First-principles data

Fe2Co3Ge (space group P-3m1); rSCAN; electronic density of states near the Fermi level (within about 0.2 eV): 0.248 states/eV per atom; spin polarisation in the vicinity of the Fermi level: 18.08 %; largest atomic spin magnetic moment: 3.100 μ_B
LiAg2NbSe4 (space group P-42m); GGA-PBEsol; one-third of the trace of the high-frequency dielectric tensor: 5.114; mean long-wavelength refractive index: 2.261
AlCoTi (space group I4mm); HISS; V/N: 13.1 Å³ per atom
NbS (space group P-6m2); WC; electronic density of states near the Fermi level (within about 0.4 eV): 0.620 states/eV per atom
Pb3Mo2Sb (space group Fmm2), with the lattice vectors of Mo2Sn3Sb; r2SCAN meta-GGA; lowest optical-branch frequency at the BZ center (negative for an imaginary mode): 77.96 cm-1
Ba3OSe2 (space group P-3m1); GGA-PBEsol; theoretical lowest direct band-gap energy E_dir: 1.874 eV
Co3RuZr2 (space group R-3m); MACE-MPA-0 (machine-learned potential); V/N: 14.6 Å³ per atom
AlIr2HfCa (space group I-4m2); DFT-LDA; electronic density of states near the Fermi level (within about 0.2 eV): 0.478 states/eV per atom
CdRh5 (space group P4/mmm), ε_[110] = +1.2%, uniaxial; GGA-PBEsol; theoretical band gap: 0.00 eV
Zn4Se3Te (space group Cm); Stillinger-Weber (force field); shear modulus (VRH average): 33.15 GPa; aggregate Young's modulus Y (VRH): 86.59 GPa; Γ-point frequency of the computational cell's topmost phonon branch: 324.2 cm-1; Poisson's ratio (Voigt–Reuss–Hill average): 0.306; speed of sound (longitudinal, polycrystalline): 4.713 km/s; S-wave velocity of the polycrystalline material: 2.491 km/s
D022 TaPd3 (space group I4/mmm), -1.5% biaxial strain in the (001) plane; EAM (force field) (remark: doubtful: it relaxed to a cell whose proportions differ from the given one's by over 8%; without LO-TO splitting); highest-frequency Γ mode without LO–TO splitting: 202 cm-1
Cu3Ni2Al (space group P6/mmm); HSE12s; lowest optical-branch frequency at the BZ center (negative for an imaginary mode): -107.6 cm-1
GaCu2Ir (space group P4/mmm); r2SCAN-L; E_form: -0.20 eV per atom
AgCu3SnMg (space group R3m); GGA-PBEsol; E_form: -0.09 eV per atom
Al2NiAgTi2 (space group P-6m2); OFR2; E_form: -0.31 eV per atom
Sc3CuP2Te2 (space group P-4m2); GGA-PBEsol; theoretical lowest direct band-gap energy E_dir: 0.463 eV
TiNbGe (space group I4/mmm); HSE06 hybrid DFT; E_form: -0.59 eV per atom
Cs2K2Mg4SbAs3 (space group I4mm); HSE06 hybrid DFT; Γ-point frequency of the computational cell's topmost phonon branch: 311.4 cm-1; energy of mixing ΔE_mix (reference states: CsKMg2Sb2 and CsKMg2As2, both in space group P4mm): 12.24 meV atom⁻¹
Mg2Cd4STe5 (space group P3m1); HSE06 hybrid DFT; electron effective mass: 0.14 m_e
Hf3Ge3N8 (space group R-3m), -3% (11-20) biaxial strain; r2SCAN meta-GGA; lowest optical-branch frequency at the BZ center (negative for an imaginary mode): 81.43 cm-1; one-third of the trace of the high-frequency dielectric tensor: 7.556; mean long-wavelength refractive index: 2.749
Mg2Cd3SSe4 (space group Imm2); r2SCAN meta-GGA; lowest optical-branch frequency at the BZ center (negative for an imaginary mode): 36.16 cm-1; one-third of the trace of the high-frequency dielectric tensor: 5.241; mean long-wavelength refractive index: 2.289
Tl2Li3Br5 (space group C2/m), +1% (001) biaxial strain, out-of-plane dimension fixed; optB88-vdW; strain-induced change in total energy: 0.876 meV atom⁻¹; mean biaxial stress (tension positive): 0.491 GPa
Sc2CS (space group R3m); HSE06 hybrid DFT; theoretical band gap: 0.93 eV
RhAsSe (space group P213); r2SCAN+D3(BJ)-ATM; static dielectric constant: 22.3
HgMg4O5 (space group C2/m); r2SCAN meta-GGA; hole eff. mass (directional harmonic avg.): 2.329 m_e
Rh3W (space group P6_3/mmc); PET-OMat-S (machine-learned potential); V/N: 14.3 Å³ per atom [measured: volume 14.00 Å³/atom (diffraction)]
W2VC2Si (space group Amm2); r2SCAN meta-GGA; electronic density of states near the Fermi level (within about 0.2 eV): 0.495 states/eV per atom; ħω_p (directional average): 2.994 eV; product of resistivity and electron mean free path, averaged over directions: 17.94 10⁻¹⁶ Ω m²
NiZn5O6 (space group C2/m); GGA-PBEsol; electron effective mass: 0.21 m_e
Zn2Ti3Hf (space group P-3m1), with the lattice vectors of HfTi3Al2; GGA-PBEsol; electronic density of states near the Fermi level (within about 0.2 eV): 1.495 states/eV per atom; spin polarisation in the vicinity of the Fermi level: -10.54 %; largest atomic spin magnetic moment: 0.464 μ_B
Al2Cd2ZnSe6 (space group P1); SG4; V/N: 25.7 Å³ per atom
InBaGeH (space group P3m1); GGA-PBEsol; elastic-constant Debye temperature T_D: 272.2 K
H2HgNCl (space group Pmma), ε_[010] = -1%, uniaxial; rVV10 (remark: without LO-TO splitting); highest-frequency Γ mode without LO–TO splitting: 3238 cm-1